DFT results

Experimentally, CaLa4Si3O13 (P63/m) has a refractive index of 1.823 (single crystal, along c, Nd-doped laser crystal).
Task: estimate the r2SCAN shifted to the HSE06 gap result for CaLa4Si3O13 in P63.
Answer: zero-frequency electronic refractive index 1.82, clamped-ion dielectric permittivity ε(∞) 3.33, refractive index at 589 nm 1.85, double refraction at long wavelengths 0.013, double refraction for 589 nm light 0.014 and Abbe number 54

Q: What does r2SCAN+rVV10 shifted to the HSE06 gap give for C15H9N in Fdd2?
A: The zero-frequency electronic refractive index is 2.01, the clamped-ion dielectric permittivity ε(∞) is 4.06, the refractive index at 589 nm is 2.18, the double refraction at long wavelengths is 1.021, the double refraction for 589 nm light is 1.341 and the threshold energy for direct absorption of 1 per micrometer is 3.41 eV.

Q: What does r2SCAN+U shifted to the HSE06 gap give for NaMnInF6 in P42nm?
A: The zero-frequency electronic refractive index is 1.45, the clamped-ion dielectric permittivity ε(∞) is 2.11, the refractive index at 589 nm is 1.46, the double refraction at long wavelengths is 0.020, the double refraction for 589 nm light is 0.020 and the Abbe number is 64.

Q: What does r2SCAN+rVV10 shifted to the HSE06 gap give for C18H16N2O6 in P-1?
A: The zero-frequency electronic refractive index is 1.79, the clamped-ion dielectric permittivity ε(∞) is 3.21, the refractive index at 589 nm is 1.85, the double refraction at long wavelengths is 0.480, the double refraction for 589 nm light is 0.554 and the Abbe number is 18.

Q: What does r2SCAN+rVV10 shifted to the HSE06 gap give for Ba6P2NF3 in C2/m?
A: The zero-frequency electronic refractive index is 2.35, the clamped-ion dielectric permittivity ε(∞) is 5.51, the refractive index at 589 nm is 2.79, the double refraction at long wavelengths is 0.093, the double refraction for 589 nm light is 0.146 and the threshold energy for direct absorption of 1 per micrometer is 1.92 eV.

Task: estimate the r2SCAN shifted to the HSE06 gap result for KNa2NpF6 in R3.
Answer: zero-frequency electronic refractive index 1.47, clamped-ion dielectric permittivity ε(∞) 2.15, refractive index at 589 nm 1.48, double refraction at long wavelengths 0.017, double refraction for 589 nm light 0.023 and Abbe number 39

Q: What does r2SCAN+rVV10 shifted to the HSE06 gap give for CsLi2PuBr6 in R3?
A: The zero-frequency electronic refractive index is 1.76, the clamped-ion dielectric permittivity ε(∞) is 3.08, the refractive index at 589 nm is 1.78, the double refraction at long wavelengths is 0.010, the double refraction for 589 nm light is 0.011 and the Abbe number is 41.

Q: What does r2SCAN+rVV10 shifted to the HSE06 gap give for C2H6SeSCl2 in P21?
A: The zero-frequency electronic refractive index is 1.96, the clamped-ion dielectric permittivity ε(∞) is 3.85, the refractive index at 589 nm is 2.04, the double refraction at long wavelengths is 0.336, the double refraction for 589 nm light is 0.391 and the Abbe number is 17.

Task: estimate the r2SCAN shifted to the HSE06 gap result for BiBSe3O9 in P21/c.
Answer: zero-frequency electronic refractive index 1.99, clamped-ion dielectric permittivity ε(∞) 3.96, refractive index at 589 nm 2.04, double refraction at long wavelengths 0.079, double refraction for 589 nm light 0.086 and Abbe number 30

Q: What does r2SCAN shifted to the HSE06 gap give for LiNb13O33 in C2/m?
A: The zero-frequency electronic refractive index is 2.15, the clamped-ion dielectric permittivity ε(∞) is 4.61, the refractive index at 589 nm is 2.22, the double refraction at long wavelengths is 0.079, the double refraction for 589 nm light is 0.092 and the Abbe number is 21.

Q: What does r2SCAN shifted to the HSE06 gap give for dysprosium oxide telluride in I4/mmm?
A: The zero-frequency electronic refractive index is 2.51, the clamped-ion dielectric permittivity ε(∞) is 6.32, the refractive index at 589 nm is 2.69, the double refraction at long wavelengths is 0.249, the double refraction for 589 nm light is 0.355 and the threshold energy for direct absorption of 1 per micrometer is 2.96 eV.

Q: What does r2SCAN shifted to the HSE06 gap give for AgScF4 in Cmmm?
A: The zero-frequency electronic refractive index is 1.54, the clamped-ion dielectric permittivity ε(∞) is 2.38, the refractive index at 589 nm is 1.56, the double refraction at long wavelengths is 0.082, the double refraction for 589 nm light is 0.089 and the Abbe number is 55.

Task: estimate the r2SCAN+U shifted to the HSE06 gap result for ferrous molybdate in P21/c.
Answer: zero-frequency electronic refractive index 2.15, clamped-ion dielectric permittivity ε(∞) 4.61, refractive index at 589 nm 2.26, double refraction at long wavelengths 0.048, double refraction for 589 nm light 0.060 and threshold energy for direct absorption of 1 per micrometer 2.73 eV

Task: estimate the r2SCAN shifted to the HSE06 gap result for Ga23O27N5 in P1.
Answer: zero-frequency electronic refractive index 1.98, clamped-ion dielectric permittivity ε(∞) 3.90, refractive index at 589 nm 2.02, double refraction at long wavelengths 0.020, double refraction for 589 nm light 0.016 and threshold energy for direct absorption of 1 per micrometer 3.39 eV

Q: What does r2SCAN shifted to the HSE06 gap give for Cs3Ga2F9 in P63/mmc?
A: The zero-frequency electronic refractive index is 1.48, the clamped-ion dielectric permittivity ε(∞) is 2.21, the refractive index at 589 nm is 1.49, the double refraction at long wavelengths is 0.003, the double refraction for 589 nm light is 0.003 and the Abbe number is 92.

Q: What does r2SCAN shifted to the HSE06 gap + SOC give for TlPd3O4 in Fm-3m?
A: The zero-frequency electronic refractive index is 2.98, the clamped-ion dielectric permittivity ε(∞) is 8.86, the refractive index at 589 nm is 3.39, the threshold energy for direct absorption of 1 per micrometer is 2.37 eV, the computed blueshift of the absorption onset from the bandgap is 0.06 eV and the threshold energy for direct absorption of 10 per micrometer is 2.77 eV.

Task: estimate the r2SCAN shifted to the HSE06 gap result for Na2SrPuF8 in I-4m2.
Answer: zero-frequency electronic refractive index 1.49, clamped-ion dielectric permittivity ε(∞) 2.22, refractive index at 589 nm 1.50, double refraction at long wavelengths 0.011, double refraction for 589 nm light 0.011 and Abbe number 68

Task: estimate the r2SCAN+rVV10 shifted to the HSE06 gap result for Rb2TlInCl4 in P2/m.
Answer: zero-frequency electronic refractive index 1.82, clamped-ion dielectric permittivity ε(∞) 3.32, refractive index at 589 nm 1.87, double refraction at long wavelengths 0.003, double refraction for 589 nm light 0.002 and Abbe number 21

Task: estimate the r2SCAN+U+rVV10 shifted to the HSE06 gap result for KMnNpCl6 in P-31c.
Answer: zero-frequency electronic refractive index 1.68, clamped-ion dielectric permittivity ε(∞) 2.81, refractive index at 589 nm 1.70, double refraction at long wavelengths 0.050, double refraction for 589 nm light 0.058 and Abbe number 40

Task: estimate the r2SCAN shifted to the HSE06 gap result for Zn3NF3 in Pm-3m.
Answer: zero-frequency electronic refractive index 1.88, clamped-ion dielectric permittivity ε(∞) 3.54, refractive index at 589 nm 1.92, Abbe number 31, threshold energy for direct absorption of 1 per micrometer 4.49 eV and computed blueshift of the absorption onset from the bandgap 1.54 eV

Experiment gives SnO2 (P42/mnm) a refractive index of 2.006 (rutile), an electronic permittivity of 3.9 (rutile) and a size of the birefringence of 0.098 (cassiterite, at 589 nm).
Task: estimate the r2SCAN shifted to the HSE06 gap result for rutile stannic oxide in P42/mnm.
Answer: zero-frequency electronic refractive index 1.94, clamped-ion dielectric permittivity ε(∞) 3.75, refractive index at 589 nm 1.98, double refraction at long wavelengths 0.079, double refraction for 589 nm light 0.074 and Abbe number 31

Q: What does r2SCAN shifted to the HSE06 gap give for SrZnOTe in P63mc?
A: The zero-frequency electronic refractive index is 2.33, the clamped-ion dielectric permittivity ε(∞) is 5.42, the refractive index at 589 nm is 2.47, the double refraction at long wavelengths is 0.190, the double refraction for 589 nm light is 0.262 and the Abbe number is 12.

Task: estimate the r2SCAN shifted to the HSE06 gap result for ZnRh5S8 in F-43m.
Answer: zero-frequency electronic refractive index 4.07, clamped-ion dielectric permittivity ε(∞) 16.6, refractive index at 589 nm 3.88, threshold energy for direct absorption of 1 per micrometer 1.26 eV, computed blueshift of the absorption onset from the bandgap 0.41 eV and threshold energy for direct absorption of 10 per micrometer 1.39 eV

Task: estimate the r2SCAN shifted to the HSE06 gap result for Cs3SrZn2F9 in P-3m1.
Answer: zero-frequency electronic refractive index 1.55, clamped-ion dielectric permittivity ε(∞) 2.39, refractive index at 589 nm 1.56, double refraction at long wavelengths 0.000, double refraction for 589 nm light 0.000 and Abbe number 89

Q: What does r2SCAN+rVV10 shifted to the HSE06 gap give for CsVH2Cl8 in C2/m?
A: The zero-frequency electronic refractive index is 2.12, the clamped-ion dielectric permittivity ε(∞) is 4.50, the refractive index at 589 nm is 2.56, the double refraction at long wavelengths is 0.070, the double refraction for 589 nm light is 0.377 and the threshold energy for direct absorption of 1 per micrometer is 1.83 eV.

Q: What does r2SCAN shifted to the HSE06 gap give for sodium pentafluorotellurate(IV) in Pnma?
A: The zero-frequency electronic refractive index is 1.52, the clamped-ion dielectric permittivity ε(∞) is 2.30, the refractive index at 589 nm is 1.53, the double refraction at long wavelengths is 0.086, the double refraction for 589 nm light is 0.092 and the Abbe number is 48.

Q: What does r2SCAN shifted to the HSE06 gap give for Na2In2B2P4O16(OH)2 in P21/c?
A: The zero-frequency electronic refractive index is 1.60, the clamped-ion dielectric permittivity ε(∞) is 2.56, the refractive index at 589 nm is 1.61, the double refraction at long wavelengths is 0.017, the double refraction for 589 nm light is 0.017 and the Abbe number is 78.

Task: estimate the r2SCAN shifted to the HSE06 gap result for Rb2CuRhF6 in Fm-3m.
Answer: zero-frequency electronic refractive index 2.44, clamped-ion dielectric permittivity ε(∞) 5.94, refractive index at 589 nm 4.55, threshold energy for direct absorption of 1 per micrometer 1.90 eV, computed blueshift of the absorption onset from the bandgap 0.26 eV and threshold energy for direct absorption of 10 per micrometer 1.93 eV

Q: What does r2SCAN shifted to the HSE06 gap + SOC give for Cs4Na2BiSb in P-6m2?
A: The zero-frequency electronic refractive index is 2.78, the clamped-ion dielectric permittivity ε(∞) is 7.75, the refractive index at 589 nm is 2.63, the double refraction at long wavelengths is 0.172, the double refraction for 589 nm light is 0.001 and the threshold energy for direct absorption of 1 per micrometer is 0.87 eV.

Task: estimate the r2SCAN shifted to the HSE06 gap result for AlSnO3 in P-31m.
Answer: zero-frequency electronic refractive index 1.89, clamped-ion dielectric permittivity ε(∞) 3.56, refractive index at 589 nm 1.94, double refraction at long wavelengths 0.157, double refraction for 589 nm light 0.207 and Abbe number 20

In experiments on GaPO4 (P3121), the electronic permittivity is 2.57 (optical). In experiments on GaPO4 (cristobalite type), the refractive index is 1.56 (at 589 nm).
Q: What does r2SCAN shifted to the HSE06 gap give for GaPO4 in Cc?
A: The zero-frequency electronic refractive index is 1.57, the clamped-ion dielectric permittivity ε(∞) is 2.46, the refractive index at 589 nm is 1.58, the double refraction at long wavelengths is 0.011, the double refraction for 589 nm light is 0.012 and the Abbe number is 75.

Q: What does r2SCAN shifted to the HSE06 gap give for Ag2Sc2TiS6 in P-31m?
A: The zero-frequency electronic refractive index is 3.15, the clamped-ion dielectric permittivity ε(∞) is 9.92, the refractive index at 589 nm is 3.95, the double refraction at long wavelengths is 0.009, the double refraction for 589 nm light is 0.540 and the threshold energy for direct absorption of 1 per micrometer is 1.68 eV.